First-principles data

| Formula | Symmetry | Case | Method | Result | experimental value |
|---|---|---|---|---|---|
| CdMnRhO4 | Imma, orthorhombic | - | r2SCAN | net spin moment 0.0 Bohr magnetons per atom | - |
| Pt3As2P4 | Pbca, orthorhombic | - | HSE06 | calculated minimum direct energy gap 1.49 eV; calculated band gap with SOC 1.23 eV | - |
| CoCl | Fm-3m | - | HSE06 | calculated minimum direct energy gap 2.72 eV | - |
| Sr2TiReO6 | P4/m, tetragonal | double counting: following, kelvin: 600 | PBEsol+DMFT at 600 K, paramagnetic | DMFT gap in the paramagnetic phase 0.0 eV; DMFT mass enhancement 1/Z 1.0; Sommerfeld coefficient γ per formula unit from DMFT 9.0 mJ/(mol K²); largest long-time local moment (z component, paramagnetic DMFT) 0.0 Bohr magnetons; largest equal-time local moment ⟨m_z²⟩^(1/2) from dynamical mean-field theory (DMFT) 1.20 Bohr magnetons | - |
| ThNH | F-43m | - | HSE06 with spin-orbit coupling | ΔEg (smallest vertical gap minus band gap, HSE06 with SOC) 0.73 eV; decrease in the HSE06 bandgap on including SOC 0.44 eV | - |
| Li4Pt3O8 | R-3m, rhombohedral | - | r2SCAN | net spin moment 0.0 Bohr magnetons per atom | - |
| NaAlS2 | I-42d, tetragonal | - | HSE06 | calculated minimum direct energy gap 4.79 eV | - |
| KCaP3O9 | P-6c2, hexagonal | - | r²SCAN0 | volume per atom 15 Å³ per atom | volume 14.88 Å³/atom (293 K, diffraction) |